DFT (PBEsol) run on HfZrTiN₃ (space group P3m1), (0001) plane strained biaxially by +2.4% finished: mean density of states in a window of roughly ±0.2 eV centred on EF = 0.352 states/eV per atom, strain energy = 17.59 meV atom⁻¹, mean biaxial stress (tension positive) = 10.65 GPa
DFT (PBE) run on HfTaNbN₃ (space group I4mm) finished: formation energy from the elements = -1.23 eV atom⁻¹
DFT (r2SCAN) run on ordered RbCl₀.₈I₀.₂ (space group P4/mmm) finished: calculated smallest direct gap = 4.431 eV
DFT (PBE) run on ordered Hg₀.₅Zn₀.₅Te (space group P-4m2) finished: K0 = 39 GPa
DFT-LDA run on AlBAs₂ (space group R3m), using the AlBP₂ cell parameters finished: K0 = 155 GPa
SevenNet-0 (machine-learned potential) run on Sr₂HfSnO₆ (space group I4/m) finished: mean atomic volume = 13.8 Å³/atom
DFT (r2SCAN) run on Mg₂CrGaO₅ (space group P6₃/mmc) finished: highest spin moment of any atom = 3.000 μ_B
DFT (PBEsol) run on rutile-type manganese difluoride finished: G_VRH = 27.00 GPa, VRH Young's modulus = 74.09 GPa, highest spin moment of any atom = 4.416 μ_B, aggregate shear-wave velocity VS = 2.617 km s⁻¹, Debye temperature (elastic) = 373.2 K [measured: shear modulus 30.84 GPa (rutile, 298 K, Hill average from single-crystal elastic constants, resonance), ordered moment 5.04 μB (for Mn, the spin part alone, by magnetic x-ray diffraction), transverse speed of sound 2.804 km/s (rutile, 298 K, isotropic Hill average from single-crystal elastic constants, resonance), Debye temperature 393 K (from elastic constants)]